DFT results

GGA-PBEsol run on RuRhCo6 in Pmm2, +1.8% [010]/[001] shear strain finished: average nearest-neighbour interatomic distance = 2.432 Å, min. Ru–1NN distance = 2.520 Å, d_max from Ru to its first coordination shell = 2.560 Å
GGA-PBEsol run on ordered Zr0.25Hf0.75Si in Pmm2, lattice parameters set to ZrTi3Si4 values finished: DOS within ~0.2 eV of EF = 0.397 states/eV per atom
SevenNet-0 (machine-learned potential) run on Pb2SnTiO6 in Fm-3m finished: formation energy = -1.87 eV atom⁻¹
GGA-PBE run on Lu4NiGa12 in Im-3m finished: largest atomic spin magnetic moment = 0.000 μB
LAK run on Pt4Ge3 in C2/m (remark: doubtful: it includes the strain energy of another functional's geometry) finished: formation energy = -0.21 eV atom⁻¹
r2SCAN meta-GGA run on Y4Te2Se in R-3m finished: DOS within ~0.2 eV of EF = 0.842 states/eV per atom
PET-OMat-S (machine-learned potential) run on PdInSn2 in P-3m1, +2.4% biaxial strain in the (10-10) plane finished: elastic strain energy = 5.210 meV atom⁻¹, avg. in-plane stress (+ = tension) = 1.400 GPa
GGA-PBE run on KCO2 in Pbam, +4.5% [010]/[001] shear strain finished: average nearest-neighbour interatomic distance = 1.655 Å, min. O–1NN distance = 1.264 Å, d_max from O to its first coordination shell = 1.268 Å
PET-OMat-S (machine-learned potential) run on MnGa in Pm-3m finished: volume per atom = 13.4 A^3/atom
SevenNet-l3i5 (machine-learned potential) run on Cs2AuO4 in I4/mmm (remark: without LO-TO splitting) finished: highest-frequency Γ mode without LO–TO splitting = 645 cm^-1
HSE06@PBE run on ordered In0.5Ga0.5S in P-3m1 finished: computed band gap = 1.69 eV
GGA-PBEsol run on Fe7W in Im-3m, +2.25% [110]/[001] shear strain finished: DOS within ~0.2 eV of EF = 0.600 states/eV per atom, electron spin polarization in an energy window around EF = 6.28 %, largest atomic spin magnetic moment = 2.409 μB, elastic strain energy = 2.700 meV atom⁻¹, shearing stress (τ) = 3.322 GPa
PBE0@PBE run on ordered Mg0.25Zn0.75O in I-42m, biaxially strained by -1.2% in the (001) plane finished: computed band gap = 3.84 eV [measured: Mg0.25Zn0.75O (alloy, wurtzite, P63mc): band gap 3.8 eV (film, 300 K, optical absorption)]
GGA-PBEsol run on VCo2PdSi2 in P21/m, lattice parameters set to VCo2NiSi2 values finished: average nearest-neighbour interatomic distance = 2.279 Å, average distance from the Pd site to its 5 nearest neighbors = 2.448 Å
GGA-PBEsol run on Si3GeSn2 in Imm2, biaxially strained by +1% in the (001) plane finished: lattice parameter a = 4.161 Å, lattice constant b = 4.176 Å, cell parameter along the c axis = 17.38 Å, density = 4.337 g/cm³, average nearest-neighbour interatomic distance = 2.507 Å, min. Ge–1NN distance = 2.458 Å
r2SCAN meta-GGA run on HgZn7Te8 in Pm, +3% biaxial strain in the (010) plane, other dimensions held finished: CBM effective mass = 0.08 mₑ
GGA-PBE run on LaYAl2O6 in I-42m, uniaxially strained by -0.8% along [100] finished: elastic strain energy = 0.677 meV atom⁻¹, σ_uniaxial (tensile > 0) = -2.305 GPa
GGA-PBEsol run on WPt2S6, sheet finished: DOS within ~0.2 eV of EF = 0.618 states/eV per atom
r2SCAN meta-GGA run on tetragonal SRO in I4/mcm finished: total magnetic moment per atom = 0.41 μB per atom [measured: SrRuO3 (Pnma): net moment 0.324 μB/atom (roughly, extrapolated to 0 K, by SQUID magnetometry, on a single crystal)]
GGA-PBEsol run on Ta3WMo3 in R3m finished: lattice parameter a = 4.501 Å, cell parameter along the c axis = 19.45 Å, density = 14.81 g/cm³, average nearest-neighbour interatomic distance = 2.725 Å, min. Mo–1NN distance = 2.683 Å, d_max from Mo to its first coordination shell = 2.771 Å
GGA-PBE run on CdBeSeTe in P3m1 finished: volume per atom = 26.1 A^3/atom
GGA-PBE run on ZrSn2S6, ultrathin sheet finished: formation energy = -0.75 eV atom⁻¹
SevenNet-l3i5 (machine-learned potential) run on Li2MnV3O8 in R3m finished: volume per atom = 10.9 A^3/atom
PBE+U run on K6TiCr2F18 in P321 finished: formation energy = -3.18 eV atom⁻¹
r2SCAN meta-GGA run on Cs2NaBiI6 in Fm-3m, (111) biaxial strain, ε∥ = +1.5%, ε⊥ = 0 finished: average nearest-neighbour interatomic distance = 3.346 Å, min. Bi–1NN distance = 3.079 Å, d_max from Bi to its first coordination shell = 3.079 Å
GGA-PBE run on Ba2Al4AsP3 in P21, -0.5% uniaxial strain along [100] (remark: doubtful: the k-points may have missed a band edge, or a crossing of bands) finished: CBM effective mass = 0.59 mₑ
LDA (VWN) run on AgAu3O2 in R-3m finished: CBM effective mass = 0.76 mₑ
GFN1-xTB (tight binding) run on 2H-silicon carbide, uniaxially strained by -1% along [11-20] (remark: without LO-TO splitting) finished: highest-frequency Γ mode without LO–TO splitting = 715 cm^-1 [measured: unstrained SiC (3-layer polytype, F-43m): highest zone-centre phonon 795 cm⁻¹ (Raman)]
GGA-PBEsol run on Ca2HgH6 in I4/mmm finished: DOS within ~0.2 eV of EF = 0.077 states/eV per atom
r2SCAN meta-GGA run on Cd3ZnSe4 in P21 finished: lattice parameter a = 7.377 Å, lattice constant b = 6.932 Å, cell parameter along the c axis = 8.518 Å, density = 5.478 g/cm³, average nearest-neighbour interatomic distance = 2.553 Å, lattice angle β of the conventional cell = 90.03 °
SevenNet-0 (machine-learned potential) run on chalcopyrite zinc germanium arsenide in I-42d finished: formation energy = -0.17 eV atom⁻¹ [measured: formation enthalpy -73.2 kJ/mol]
PET-OMat-S (machine-learned potential) run on CaSn in Cmcm finished: volume per atom = 30.8 A^3/atom